Simulation summary

Formula, Symmetry, Case, Functional, Remark, Atomic volume [Å^3/atom], observed
PrNiB2, Amm2, -, DFT (PBEsol), not the ground state, 13.7, -
Ba2WO5, Pnma, +2.4% uniaxial strain along [100], DFT (r2SCAN), -, 15.5, -
Zr6InZn, Pm-3, -, rSCAN, -, 21.5, -
In3AlN2SbP, Cm, -, DFT (PBEsol), -, 20.5, -
ScCo4Au, F-43m, -, SevenNet-0 (machine-learned potential), -, 13.5, -
CaCuIn2, Cmcm, -, vdW-DF-cx, -, 21.9, volume = 22.09 Å³/atom (diffraction)
ordered In0.25Ga0.5Al0.25As, Pmm2, -0.8% biaxial strain in the (001) plane, DFT (PBEsol), -, 23.8, -
ordered Hf5Zn0.5Cd0.5, I4/mmm, -, PET-OMat-S (machine-learned potential), -, 21.7, -
CdHg2In3Sb3Se3, Cm, -, MACE-MPA-0 (machine-learned potential), -, 33.6, -
RbTlPdF3Br, Pm, -, hybrid DFT (HSE06), -, 23.9, -
Ca2Cd3Se4Te, Cm, +2.25% uniaxial strain along [100], optB88-vdW, -, 26.4, -
CsBiS2, R3m, -, MACE-MPA-0 (machine-learned potential), -, 31.6, -
Zr2Rh3Si, R-3m, -, DFT (r2SCAN), -, 15.9, -
ordered AgSe0.75S0.25, Pm, -, DFT (r2SCAN), -, 21.4, -
LuTi2Ga4, I4/mmm, +2.4% uniaxial strain along [001], r²SCAN+D3(BJ)-ATM, -, 17.2, -
AgCuZn4, C2/m, -, DFT (PBEsol), -, 13.8, -
ZrV3In2C2, P3m1, -, DFT (PBEsol), -, 14.2, -
IrAuSn4, P4/mmm, -, PET-OMat-S (machine-learned potential), -, 23.9, -
NaCuHgHfSSe3, P1, -, SevenNet-0 (machine-learned potential), -, 27.5, -
Ti4LiCu, Cmmm, -, DFT (PBEsol), doubtful: it relaxed to a cell whose proportions differ from the given one's by over 8%, 15.3, -
HfSn4S6Se4, P3m1, -, PET-OMat-S+D3(BJ) (machine-learned potential), -, 23.5, -
CsKOsO4, I-4, -, hybrid DFT (HSE06), -, 26.5, -
WMo2Cr, F-43m, -, DFT-LDA, -, 14.1, -
ordered Mg0.4Cd0.4Zn0.2Te, Imm2, -, PET-MAD-S 1.6 (machine-learned potential), -, 33.2, -